Computed values

Q: What does HSE06 give for a neutral P-on-Ga antisite (site 3 of 8) in Ga8P5As3 [P3m1] (48-atom cell) (remark: doubtful)?
A: The computed widest band gap in the vicinity of the Fermi level is 0.559 eV.

Task: estimate the HSE06 result for neutral V_S (site 4 of 5) in a sheet of W₃Mo₂S₁₀ (30-atom cell).
Answer: computed widest band gap in the vicinity of the Fermi level 1.534 eV and computed E_LUMO − E_HOMO 1.534 eV

Q: What does HSE06 give for neutral Ga_P (site 7 of 7) in Ga₆Al₂P₇Sb [P1] (32-atom cell)?
A: The computed widest band gap in the vicinity of the Fermi level is 0.850 eV and the computed E_LUMO − E_HOMO is 0.000 eV.

Task: estimate the r2SCAN result for Pt substituting for V in tetragonal zircon BiVO4 [I41/amd] (1 in 6).
Answer: computed widest band gap in the vicinity of the Fermi level 0.703 eV and computed E_LUMO − E_HOMO 0.196 eV

When Al0.25Ga0.25In0.5P (alloy, F-43m) is measured, the band gap is 2.25 eV (disordered alloy, at direct-indirect crossover composition).
Task: estimate the r2SCAN+D3(BJ)-ATM result for In₂GaAlP₄ [Pc].
Answer: computed widest band gap in the vicinity of the Fermi level 1.653 eV and computed E_LUMO − E_HOMO 1.653 eV

Task: estimate the HSE06 result for Pb₇S₃Se₂Te₂ [P1].
Answer: computed widest band gap in the vicinity of the Fermi level 0.919 eV and computed E_LUMO − E_HOMO 0.919 eV

Q: What does vdW-DF3-opt2 give for YGaF6 [Fm-3m]?
A: The computed widest band gap in the vicinity of the Fermi level is 6.344 eV and the computed E_LUMO − E_HOMO is 6.344 eV.

Task: estimate the vdW-DF2 result for neutral V_K (8-fold site) in K₄MnBr₆ [R3̄c] (44-atom cell).
Answer: computed widest band gap in the vicinity of the Fermi level 1.566 eV and computed E_LUMO − E_HOMO 0.000 eV

Experimentally, undoped SrNbNO2 (perovskite, I4/mcm) has a band gap of 1.8 eV (powder, UV-vis diffuse reflectance spectroscopy).
Q: What does BEEF-vdW give for Y_Sr in SrNbNO₂ [P4mm] (1 in 8)?
A: The computed widest band gap in the vicinity of the Fermi level is 2.125 eV and the computed E_LUMO − E_HOMO is 0.000 eV.

Task: estimate the HSE06 result for Ge₅Si₂ [Cm].
Answer: computed widest band gap in the vicinity of the Fermi level 0.984 eV and computed E_LUMO − E_HOMO 0.984 eV

Q: What does HISS give for Sr₂TlSbO₆ [R3̄]?
A: The computed widest band gap in the vicinity of the Fermi level is 3.036 eV and the computed E_LUMO − E_HOMO is 3.036 eV.

Q: What does HSE06 give for neutral V_O (site 3 of 4) in Hf₂TiSiO₈ [Cmm2] (24-atom cell) (remark: doubtful)?
A: The computed widest band gap in the vicinity of the Fermi level is 2.124 eV.

Q: What does HSE06 give for Hf_Ti in tialite (Al₂TiO₅) (1 in 6)?
A: The computed widest band gap in the vicinity of the Fermi level is 4.896 eV and the computed E_LUMO − E_HOMO is 4.896 eV.

Task: estimate the HSE06 result for O substituting for F (site 3 of 3) in SrGaF5 [C2/c] (1 in 20) (remark: doubtful).
Answer: computed widest band gap in the vicinity of the Fermi level 3.841 eV

Q: What does LDA give for CsNaPb₂Br₆ [R3]?
A: The computed widest band gap in the vicinity of the Fermi level is 2.355 eV and the computed E_LUMO − E_HOMO is 2.355 eV.

Task: estimate the r2SCAN result for neutral V_H (10-fold site) in a sheet of LuH₂Br (32-atom cell) (remark: doubtful: the moment doesn't fit the electron count, so bands are partly filled on this k-mesh).
Answer: computed widest band gap in the vicinity of the Fermi level 1.333 eV and computed E_LUMO − E_HOMO 0.000 eV

Task: estimate the HSE06+D3(BJ) result for N_O (site 1 of 4) in MgSn₂ZnO₄ [Pm] (1 in 16).
Answer: computed widest band gap in the vicinity of the Fermi level 1.638 eV, computed E_LUMO − E_HOMO 0.449 eV, total spin magnetic moment of the cell 1 μ_B and maximum atom-resolved spin moment 0.331 μ_B

As measured, undoped PtS2 (P-3m1) has a band gap of 0.7 eV (powder, quoted from Hulliger).
Q: What does rVV10 give for Nb_Pt in 1T-PtS₂ (1 in 9)?
A: The computed widest band gap in the vicinity of the Fermi level is 0.258 eV and the computed E_LUMO − E_HOMO is 0.000 eV.

Task: estimate the HSE06 result for a neutral I interstitial in AcHgO6I [P312] (27-atom cell) (remark: doubtful).
Answer: computed widest band gap in the vicinity of the Fermi level 1.273 eV

Q: What does HSE06 give for P_O (site 3 of 4) in Li₆Nb₂O₇ [P1̄] (3.57% P) (remark: doubtful)?
A: The computed widest band gap in the vicinity of the Fermi level is 1.224 eV.

Q: What does r2SCAN give for TlTaF₆ [R3̄m]?
A: The computed widest band gap in the vicinity of the Fermi level is 5.220 eV and the computed E_LUMO − E_HOMO is 5.220 eV.

Task: estimate the DD-r2SCANH result for Mg₃Zn₃S₄Se₂ [Cm].
Answer: computed widest band gap in the vicinity of the Fermi level 4.138 eV and computed E_LUMO − E_HOMO 4.138 eV

Measurements on undoped Ba5Ta4O15 (layered perovskite type, P-3m1) find a band gap of 3.9 eV (powder).
Q: What does TM give for H_O (site 3 of 3) in hexagonal perovskite Ba₅Ta₄O₁₅ (1 in 15)?
A: The computed widest band gap in the vicinity of the Fermi level is 2.990 eV and the computed E_LUMO − E_HOMO is 0.000 eV.

Experiment gives undoped LaVO4 (monoclinic monazite, P21/c) a band gap of 3.5 eV (powder).
Task: estimate the PBEsol result for Ti_La in LaVO₄ [P2₁/c] (1 in 4).
Answer: computed widest band gap in the vicinity of the Fermi level 2.857 eV and computed E_LUMO − E_HOMO 0.000 eV